DFT results

Within PBE, BaSrCaMgGe$_{2}$O$_{8}$ (space group P3m1) is found to have a theoretical VBM–CBM gap of 3.62 eV.

Within MACE-MPA-0 (machine-learned potential), LuPdZnAl (space group F-43m) is found to have a longitudinal wave velocity of the polycrystalline aggregate of 3.713 km s⁻¹, a transverse sound velocity v$_{t}$ of the polycrystalline aggregate of 1.249 km s⁻¹ and a Debye temperature from elastic constants of 162.7 K.

AlB$_{2}$N$_{3}$ (space group Cmc2$_{1}$) (biaxially strained by +1.6% in the (010) plane, cell otherwise fixed) was studied in r2SCAN, where its theoretical minimum direct band gap equals 5.314 eV.

BiSbO4 (space group Cmmm) (-1.6% biaxial strain in the (001) plane) was studied in PBEsol, where its atomic volume equals 14.0 Å³/atom. In the lab, unstrained BiSbO4 (C2/c) shows a volume of 12.86 Å³/atom (293 K, diffraction).

InGaSb2 (space group P3m1) was studied in PBEsol, where its lowest optical phonon frequency at Γ (imaginary shown as negative) equals 31.02 cm^-1.

Within PET-OMAD-S+D3(BJ) (machine-learned potential), CuGaSSe (space group Pmm2) (-1% biaxial strain in the (001) plane) is found to have an atomic volume of 19.0 Å³/atom.

Within PBE, HfZr$_{4}$CN$_{4}$ (space group R3m) (under biaxial strain of +1.5% in the (0001) plane) is found to have an a-axis lattice constant of 3.311 Å, a unit-cell edge length c of 39.44 Å, a ρ$_{calc}$ of 8.137 g/cm³, a mean distance to the closest neighbouring atom of 2.299 Å, a smallest first-neighbour distance of hafnium of 2.275 Å and a maximum first-shell Hf–neighbour separation r$_{max}$ of 2.278 Å.

Within PET-OMAD-S (machine-learned potential), Na$_{4}$AgTl$_{3}$ (space group P$\bar{4}$m2) (remark: without LO-TO splitting) is found to have a highest optical phonon frequency at Γ of 187 cm^-1.

Within PBEsol, Mg$_{3}$Se$_{2}$S (space group Cmc2$_{1}$) (under biaxial strain of +0.5% in the (010) plane) is found to have a conduction-band effective mass of 0.21 mₑ.

Within PBE+U, Cs$_{2}$Cu$_{3}$VF$_{12}$ (space group C2/m) is found to have a highest spin moment of any atom of 0.990 μ_B.

Within optB88-vdW, WSi (space group Cmmm) (remark: doubtful) is found to have a ⟨v$_{F}$⟩ of 7.587 10⁵ m/s.

Within r2SCAN, Ti$_{2}$NbCN$_{2}$ (space group Amm2) (under biaxial strain of -0.5% in the (100) plane) is found to have an atomic volume of 10.1 Å³/atom.

Within PET-MAD-S 1.6 (machine-learned potential), RbGaF4 (space group I-4m2) (on the lattice of CsGaF4) is found to have a G$_{Hill}$ of 2.74 GPa, an aggregate Young's modulus Y (VRH) of 7.41 GPa, an elastic tensor component C$_{11}$ of 17.13 GPa, an elastic tensor component C$_{12}$ of 13.08 GPa, an elastic tensor component C$_{13}$ of 2.84 GPa and an elastic tensor component C$_{33}$ of 11.08 GPa.

Within PBE, triclinic Al5GaWO12 (space group No. 1) (remark: doubtful) is found to have a reciprocal of the direction-averaged inverse hole effective mass of 1.138 mₑ.

Co$_{2}$Pt$_{2}$PdNi (space group C2/m) was studied in WC, where its density of electronic states g(E) within roughly 0.2 eV on either side of the Fermi level equals 1.100 states/eV per atom, its spin polarisation of the electronic states near the Fermi level equals -58.49 % and its highest spin moment of any atom equals 1.964 μ_B.

SrTiO$_{3}$ (space group P4mm) was studied in PBEsol (remark: doubtful), where its lowest optical phonon frequency at Γ (imaginary shown as negative) equals -41.45 cm^-1.